Computed values

Formula & Symmetry & System & Theory & Remark & Result & measured \\
\hline
rocksalt scandium monosulfide & - & - & revTPSS & - & volume 17.6 Å³/atom & volume = 17.23 Å³/atom (diffraction) \\
Sr3CaNi4C4 & I-42m & - & PET-OMat-S (machine-learned potential) & - & transverse speed of sound in a polycrystal 2.320 km/s; elastic Debye temperature 299.2 K & - \\
Ni$_{3}$Co$_{4}$Ge$_{2}$ & P$\bar{3}$m1, trigonal & - & LDA & - & calculated band gap 0.00 eV & - \\
Ba$_{2}$SrNa & Cmm2, orthorhombic & keeping the Ba$_{2}$SrCa lattice & r2SCAN+SOC & - & density of states within about 0.2 eV of the Fermi level 1.074 states/eV per atom & - \\
BaGa$_{2}$ & I4$_{1}$/amd, tetragonal & - & WC & - & density of states within about 0.2 eV of the Fermi level 1.132 states/eV per atom & - \\
MoGeSi & C2/c & - & HISS & - & calculated band gap 0.00 eV & - \\
YRuCu & Imma, orthorhombic & -1% biaxial strain parallel to (001) & PET-OMat-S (machine-learned potential) & - & lowest optical phonon at the zone centre (negative if imaginary) 104.7 cm⁻¹ & - \\
Ta3Mo2 & R-3m & - & PET-OMat-S (machine-learned potential) & - & volume 17.1 Å³/atom & - \\
SiSSe & Ima2, orthorhombic & - & LDA & doubtful: it relaxed to a cell whose proportions differ from the given one's by over 8%; without LO-TO splitting & highest zone-center phonon frequency 582 cm-1 & - \\
Rb2SrOsO6 & Fm-3m & - & r2SCAN & - & lowest optical phonon at the zone centre (negative if imaginary) 89.31 cm⁻¹ & - \\
zinc selenide & Pmmn, orthorhombic & - & r2SCAN & without LO-TO splitting & highest zone-center phonon frequency 240 cm-1 & ZnSe (zinc blende, F-43m): highest zone-centre phonon = 205 cm⁻¹ (powder, 300 K, Raman scattering) \\
Cs$_{2}$AuH$_{5}$ & I4mm, tetragonal & - & PBEsol & doubtful & mean electronic relative permittivity 3.287; long-wavelength refractive index (mean over directions) 1.813 & - \\
NiRhF$_{6}$ & R$\bar{3}$, rhombohedral & - & PBEsol & - & density of states within about 0.2 eV of the Fermi level 0.768 states/eV per atom; spin polarisation near the Fermi level -59.42 %; largest spin moment on one atom 1.744 μB & - \\
CuGaSTe & I2$_{1}$2$_{1}$2$_{1}$, orthorhombic & - & AM05 & - & formation energy -0.34 eV/atom & - \\
V$_{3}$Re & P4/mmm, tetragonal & - & HSE06 & without LO-TO splitting & highest zone-center phonon frequency 349 cm-1 & - \\
beryllium oxide & Pm$\bar{3}$n, cubic & under an applied pressure of 15 GPa & PBEsol & - & volume 7.8 Å³/atom & BeO (P63mc) at ambient pressure: volume = 6.90 Å³/atom (diffraction) \\
In$_{2}$GaAl$_{2}$As$_{5}$ & R3m, rhombohedral & - & HISS & - & volume 24.6 Å³/atom & - \\
chalcopyrite CuBSe$_{2}$ & - & -4.5% axial strain in the [001] direction & PBEsol & without LO-TO splitting & highest zone-center phonon frequency 599 cm-1 & - \\
KFePb$_{2}$O$_{6}$ & R3, rhombohedral & - & MACE-MPA-0 (machine-learned potential) & not the ground state; doubtful: it relaxed to a cell whose proportions differ from the given one's by over 8% & bulk modulus 83 GPa & - \\
MgHg2Zn2Se5 & I-4m2 & - & rVV10 & doubtful: the gap is so narrow that the bands may be crossed or inverted & calculated band gap 0.11 eV & - \\
Au$_{4}$Ag$_{2}$ZnCd & I4/mmm, tetragonal & +2% axial strain in the [110] direction & BLYP & - & density of states within about 0.2 eV of the Fermi level 0.290 states/eV per atom & - \\
Ta5Ru & Cmmm & +4.5% uniaxial strain along [100] & r2SCAN & - & lowest optical phonon at the zone centre (negative if imaginary) 102.9 cm⁻¹ & - \\
Sr2HFCl2 & P-4m2 & - & r2SCAN & - & volume 19.7 Å³/atom & - \\
NaGaGeSe$_{2}$S$_{2}$ & C2, monoclinic & - & B3LYP & - & calculated band gap 3.46 eV & - \\